Simulation summary

[r²SCANh] Fe2SiO4 (Pnma): calculated minimum vertical gap between the valence and conduction bands = 2.06 eV, volumetric mass density = 4.46 g/cm3, energy above the convex hull of competing phases = 21 meV/atom [experiment: density = 4.32 g/cm³ (fayalite)]
[HSE06] Rb₄CdCl₆ (R3̄c): calculated minimum vertical gap between the valence and conduction bands = 5.47 eV
[HSE06] NaRa3Ti5Ta3O21 (Cmc21): calculated minimum vertical gap between the valence and conduction bands = 3.78 eV
[HSE06] GaAsSe (Pnma): calculated minimum vertical gap between the valence and conduction bands = 1.72 eV
[r²SCANh] Pb2Cd3O7 (Cmc21): calculated minimum vertical gap between the valence and conduction bands = 0.77 eV, volumetric mass density = 8.84 g/cm3, energy above the convex hull of competing phases = 30 meV/atom
[HSE06] MgInAlSe4 (I-4): calculated minimum vertical gap between the valence and conduction bands = 2.91 eV
[HSE06] SrSiN₂ (P2₁/c): calculated minimum vertical gap between the valence and conduction bands = 4.22 eV, bandgap calculated with spin–orbit coupling (SOC) = 4.08 eV [experiment: optical gap = 4.2 eV (roughly, at an unstated temperature)]
[r²SCANh] Ga₂Al₄O₉ (P3̄c1): calculated minimum vertical gap between the valence and conduction bands = 6.67 eV, volumetric mass density = 4.93 g/cm3, energy above the convex hull of competing phases = 15 meV/atom
[HSE06] LaInS3 (Pnma): calculated minimum vertical gap between the valence and conduction bands = 2.02 eV, bandgap calculated with spin–orbit coupling (SOC) = 1.80 eV
[HSE06] Cd2OTe (I-42d): calculated minimum vertical gap between the valence and conduction bands = 0.61 eV
[HSE06] ordered Cd₀.₂Zn₀.₈O (I4̄m2): calculated minimum vertical gap between the valence and conduction bands = 1.90 eV, bandgap calculated with spin–orbit coupling (SOC) = 1.89 eV, volumetric mass density = 5.93 g/cm3, energy above the convex hull of competing phases = 30 meV/atom
[HSE06] Cs₅Te₃ (I4/m): calculated minimum vertical gap between the valence and conduction bands = 1.28 eV
[HSE06] InAl2As3 (Cc): calculated minimum vertical gap between the valence and conduction bands = 2.04 eV
[HSE06] KV₃O₇ (C2/m): calculated minimum vertical gap between the valence and conduction bands = 1.93 eV
[HSE06] BaMg2S3 (Immm): calculated minimum vertical gap between the valence and conduction bands = 3.34 eV
[HSE06] MgAs₂O₄ (P4₂/mbc): calculated minimum vertical gap between the valence and conduction bands = 4.16 eV
[HSE06] SrTa₄O₁₁ (P6₃22): calculated minimum vertical gap between the valence and conduction bands = 5.21 eV, bandgap calculated with spin–orbit coupling (SOC) = 4.88 eV
[r²SCAN] monoclinic lead chromate: calculated minimum vertical gap between the valence and conduction bands = 2.16 eV [experiment: band gap = 2.3 eV]
[HSE06] Ca₃CdTe₄ (P4̄3m): calculated minimum vertical gap between the valence and conduction bands = 2.76 eV
[HSE06] CuGeAsS (R3m): calculated minimum vertical gap between the valence and conduction bands = 0.34 eV, bandgap calculated with spin–orbit coupling (SOC) = 0.34 eV, volumetric mass density = 4.97 g/cm3, energy above the convex hull of competing phases = -32 meV/atom
[HSE06] ScSbSe₃ (P2₁/m): calculated minimum vertical gap between the valence and conduction bands = 1.49 eV
[HSE06] Tl2P2S6 (Immm): calculated minimum vertical gap between the valence and conduction bands = 2.66 eV
[HSE06+D3] Sr(SH)I (P6₃mc): calculated minimum vertical gap between the valence and conduction bands = 4.81 eV, volumetric mass density = 3.65 g/cm3, energy above the convex hull of competing phases = 3 meV/atom
[HSE06] Ti2VO5 (C2/c): calculated minimum vertical gap between the valence and conduction bands = 0.97 eV